r2SCAN predicts that a (10$\bar{1}$2) slab of Zr$_{3}$Tc$_{2}$Zn [P$\bar{3}$m1] has a work function of 4.17 eV.
r2SCAN gives a (101) slab of MgPt$_{2}$Si$_{2}$ [P4/nmm] a work function of 4.11 eV.
r2SCAN gives Zr6Cu7Zn16 [Fm-3m] a net magnetization of 0.00 Bohr magnetons per atom.
r2SCAN gives Al$_{2}$SiO$_{5}$ [Pnnm] an E$_{form}$ of -3.21 eV atom⁻¹. In the lab, it shows a formation enthalpy of -2588.8 kJ/mol (andalusite, 298 K).
HSE06 gives Sr$_{3}$Al$_{2}$As$_{4}$ [C2/c] a calculated direct band gap of 1.78 eV and a calculated band gap in the presence of spin-orbit coupling of 1.75 eV.
PBEsol+DMFT at 600 K with a fixed double counting, paramagnetic predicts that ZrTi$_{2}$Ge [P4$_{2}$/n] (double counting: fixed, bands: pbesol, kelvin: 600) has a paramagnetic DMFT band gap of 0.0 eV, a mass enhancement m*/m from DFT+DMFT of 1.22, a γ$_{DMFT}$ per f.u. of 14.5 mJ/(mol K²), a largest persistent on-site moment along one axis in the paramagnetic DMFT solution of 0.29 μB and a maximum root-mean-square z component of the instantaneous local moment in DMFT of 1.68 μB.
r2SCAN gives the (10-12) surface of GdZnAlGe2 [P3m1] an E$_{surf}$ of 0.95 J m⁻².
r2SCANh predicts that Sr2NiMoO6 [I4/m] has a r2SCANh band gap of 3.07 eV and a minimum direct gap minus fundamental gap from r2SCANh of 0.00 eV. Experimentally, Sr2NiMoO6 (I4/m) has a band gap of 2.1 eV (nanostructure, optical absorption).
r2SCAN+rVV10 predicts that the (0001) surface of KSbO3 [R-3] has an E$_{surf}$ of 0.38 J m⁻².
a photovoltaic cell's simulation (drift-diffusion, with HSE06's gap and AMSET on r2SCAN's bands) gives Ba$_{5}$Bi$_{2}$Te$_{2}$S$_{6}$ [P$\bar{3}$m1] a solar cell efficiency of 0 %.
r2SCAN predicts that TiPdAu$_{2}$ [Pmmn] has a bulk modulus K of 173 GPa.
HSE06 predicts that ZrPtSn [P$\bar{6}$2m] has a calculated VBM–CBM gap of 0.00 eV.
r2SCAN predicts that PuRhB$_{4}$ [Pbam] has a net magnetization of 0.00 Bohr magnetons per atom.
r2SCAN+rVV10 gives K3Sb [P63/mmc] a V/N of 42.0 Å³ per atom. Measurements on it find a volume of 42.02 Å³/atom (diffraction).
r2SCAN predicts that a (111) slab of LiTl$_{2}$InF$_{6}$ [Fm$\bar{3}$m] (remark: perhaps lowered by a distortion) has an E$_{surf}$ of 0.57 J m⁻².
r2SCAN predicts that a (221) slab of HfFe$_{4}$As$_{2}$ [P4$_{2}$/mnm] has an E$_{surf}$ of 1.31 J m⁻².